Computed values

Formula & Symmetry & System & experiment & Theory & Remark & net magnetic moment μ [Bohr magnetons per atom] \\
\hline
NiCo3Ge2 & Pm & - & - & r²SCAN & - & 0.4 \\
CrSiTe3 & R-3 & free-standing 2D crystal, 1-layer slab & - & rev-vdW-DF2 & - & 0.6 \\
NiCoHfSi2 & I-4m2 & - & - & PBE & - & 0.1 \\
Co3Ni & P4/mmm & - & - & vdW-DF-cx & - & 1.4 \\
NiCo2Fe3(11-20) surface & P-3m1 & 6.0 Å slab & - & PBE & - & 2.1 \\
CuNiCo & - & (100)-oriented film, ~12 Å thick ({0001} of the parent hexagonal lattice) & - & RPBE & - & 0.7 \\
dhcp Co & - & - & Co (α): saturation moment per atom = 1.71 μB & rSCAN & - & 1.8 \\
CuMnAl2(110) surface & P4/mmm & 4.0 Å slab & - & PBEsol & - & 0.8 \\
GaMnNi2(100) surface & I4/mmm & 5.6 Å slab & - & PBEsol & - & 1.1 \\
MnCrAs2 & - & (010)-oriented film, thickness ≈ 12 Å, indices referred to the ordered cell, Mo substituted for the outermost Cr & - & revPBE & - & 0.7 \\
bcc Fe & Im-3m & (111) surface, 5.6 Å film & - & PBEsol & doubtful & 2.4 \\
Pd2Co5 & C2/m & - & - & LDA & - & 1.3 \\
ScMnAu4 & C2/m & (010) surface, 7.2 Å film & - & LDA & - & 0.7 \\
Ni4Pd8Pt3Co & R3m & - & - & PBEsol & doubtful & 0.4 \\
VTl2CS & P-6m2 & - & - & LDA & - & 0.2 \\
Ni2PtCo2 & R3m & - & - & r²SCAN & - & 1.1 \\
Mn2BaP2 & I4/mmm & - & - & PBE & - & 0.6 \\
IrNi3 & R-3m & (11-20) surface, 6.5 Å film & - & PBE & - & 0.6 \\
CoAuInBi & Pmn21 & (010) surface, 14.2 Å film & - & PBEsol & - & 0.1 \\
NiPdCoFe3(010) surface & Amm2 & 7.4 Å slab & - & PBE & - & 1.9 \\
FeTe2 & - & (010)-oriented film, ≈9-Å-thick layer & - & LDA & - & 0.3 \\
CoFe3B2 & Fmm2 & - & - & PBE & - & 1.1 \\
CoFe3 & Cmmm & - & Fe0.75Co0.25 (alloy, Im-3m): saturation moment per atom = 2.45 μB (magnetization) & PBEsol & - & 2.2 \\
Co6Fe & R-3 & - & - & WC & - & 1.7 \\
WTiCN & P3m1 & - & - & PBEsol & - & 0.1 \\
Ni5PdFeMn & P4/mmm & - & - & PBEsol & - & 1.2 \\
Fe3AlCo4 & Im-3m & - & - & PBE & - & 1.8 \\
FeNi3(100) surface & I4/mmm & 5.2 Å slab & - & PBEsol & - & 1.3 \\
Ni2Mn2Co2CuFe & P4mm & - & - & r²SCAN & - & 1.8 \\
NiPdCo & P3m1 & - & - & PBEsol & - & 0.9 \\
Heusler SnCo2Ti(110) surface & Fm-3m & 8.5 Å slab & - & PBEsol & - & 0.2 \\
Bh-ordered PtCo(11-20) surface & - & 5.4 Å slab & - & PBE & - & 1.2 \\